Computed values

With WC, we obtain for Hf2Mn3Ir intermetallic in R-3m ((11-20) plane strained biaxially by -3%) (remark: not the ground state) a DOS within ~0.2 eV of EF of 0.897 states/eV per atom, a DOS spin polarization near EF of 17.87 % and a maximum site-projected spin moment of 1.794 μB.
With HSE06+D3(BJ), we obtain for 3R-moly disulfide (ε_biax = -2.4% in the (0001) plane, all other strains zero) a calculated direct gap Eg,dir of 2.547 eV.
With DFT-r2SCAN, we obtain for HfIrCoIn intermetallic in Imm2 a magnetic moment of 0.26 μ_B/atom.
With DFT-HSE06, we obtain for Br5Cs2HfI in I4mm (uniaxial strain ∥ [110]: -2%) a calculated direct gap Eg,dir of 3.807 eV.
With RPA@r2SCAN, we obtain for ZrWMo intermetallic in I4mm a ΔHf of 0.01 eV/atom.
With PET-OMAD-S (machine-learned potential), we obtain for Al5As4Sb in Imm2 a B0 of 63 GPa.
Calculations on Al3As2P in Imm2 (ε_biax = +3% in the (001) plane, all other strains zero) with rev-vdW-DF2 yield a calculated VBM–CBM gap of 1.39 eV.
Calculations on LiMn2GaO4 in I-42m with HISS (remark: not the ground state) yield a magnetic moment of 1.25 μ_B/atom.
Calculations on IrPS in P2_13 (uniaxial strain ∥ [001]: +3.6%) with DFT-r2SCAN yield an energy difference ΔE with respect to the unstrained lattice of 24.61 meV atom⁻¹ and a stress along the uniaxial loading direction (positive for tension) of 13.91 GPa.
Calculations on ZrIrCoAl intermetallic in F-43m with vdW-DF2 yield a magnetic moment of 0.25 μ_B/atom.
Calculations on sodium lithium calcium phosphide (Na2Li2CaP2) in R-3m with PET-MAD-S 1.6 (machine-learned potential) yield a GH of 31.79 GPa, a modulus of elasticity (Hill average) of 74.50 GPa, a C11 of 95.08 GPa, a C12 of 19.29 GPa, a C13 of 17.36 GPa and a C33 of 54.18 GPa.
Calculations on Cl3Cs2I3Te in Fmm2 with mBJ yield a calculated VBM–CBM gap of 2.11 eV.
Calculations on AsGa4N2P in I-42m with DFT-PBEsol (remark: without LO-TO splitting) yield a highest optical phonon frequency at Γ of 500 cm^-1.
With PBEsol0+SOC, we obtain for BaSrS2O8 in R-3 (at 5 GPa) (remark: without LO-TO splitting) a highest optical phonon frequency at Γ of 1226 cm^-1.
Experiment gives PbO (P4/nmm) a volume of 19.67 Å³/atom (182 K, diffraction). With DFT-r2SCAN, we obtain for PbO in P213 a mean atomic volume of 19.7 A^3/atom.
Calculations on LiSr2NSe in P4/mmm (on the lattice of LiSr2NTe) with DFT-HSE06 yield a calculated VBM–CBM gap of 1.12 eV.
With DFT-r2SCAN, we obtain for Zr4GaN3 in Pm-3m a volumetric mass density of 7.005 g cm⁻³, an average nearest-neighbor distance of 2.417 Å, a lattice parameter along the a axis of 4.834 Å and an average distance from the Ga site to its 6 nearest neighbors of 2.417 Å.
With DFT-r2SCAN, we obtain for Th2NSbO in P3m1 a mean atomic volume of 21.6 A^3/atom.
Calculations on calcium magnesium carbide (CaMgC3) in Pmn2_1 with TASK yield a mh* (harmonic average over directions) of 1.251 m_e.
Calculations on cesium calcium arsenide (CsCaAs) in P4/nmm with optB88-vdW yield an effective mass of electrons of 0.22 m_e.
With DFT (LDA), we obtain for lutetium sulfide (Lu2S) in P6_3mc a ΔHf of -1.35 eV/atom.
Calculations on TaVPt6 intermetallic in Cmmm ((001) plane strained biaxially by +0.8%) with DFT-r2SCAN yield a DOS within ~0.2 eV of EF of 0.564 states/eV per atom, a DOS spin polarization near EF of 29.31 %, a maximum site-projected spin moment of 1.548 μB, an energy difference ΔE with respect to the unstrained lattice of 3.077 meV atom⁻¹ and a mean in-plane stress (negative in compression) of 3.987 GPa.
With PET-OMAD-S (machine-learned potential), we obtain for Al2BAs3 in P3m1 a mean atomic volume of 19.8 A^3/atom.
With DFT-r2SCAN, we obtain for NiAs-type titanium monoarsenide a bulk resistivity at room temperature of 34.2 micro-ohm cm.
Measurements on MoAl3 (Cm) find a volume of 15.11 Å³/atom (diffraction). With DFT-HSE06, we obtain for MoAl3 in Fmmm a mean atomic volume of 14.8 A^3/atom.
With MACE-MPA-0 (machine-learned potential), we obtain for chromium lead sulfide (CrPbS2) in R-3m (remark: without LO-TO splitting) a highest optical phonon frequency at Γ of 299 cm^-1.
With DFT-r2SCAN, we obtain for SnPbGe4S2Te4 in Cm (remark: without LO-TO splitting) a highest optical phonon frequency at Γ of 219 cm^-1.
Calculations on zinc blende cadmium(II) selenide in F-43m ((110) plane strained biaxially by +2.4%) with DFT-PBEsol yield an energy difference ΔE with respect to the unstrained lattice of 7.769 meV atom⁻¹ and a mean in-plane stress (negative in compression) of 1.857 GPa.
Calculations on Ag2Ga2Mg2S5Se in P1 with DFT-PBEsol yield a ΔHf of -0.79 eV/atom.
Calculations on CaFH3K2 in Immm ((001) plane strained biaxially by +0.5%) with mBJ yield a calculated VBM–CBM gap of 5.68 eV.
With PET-OMat-S (machine-learned potential), we obtain for Pt5Ni in P4/mmm a frequency of the lowest Γ-point optical mode (negative values denote imaginary frequencies) of 52.68 cm^-1.
With DFT (LDA), we obtain for Al4C2FeMn3Y2 in Fmmm a DOS within ~0.4 eV of EF of 0.659 states/eV per atom, a DOS spin polarization near EF of -7.61 % and a maximum site-projected spin moment of 0.983 μB.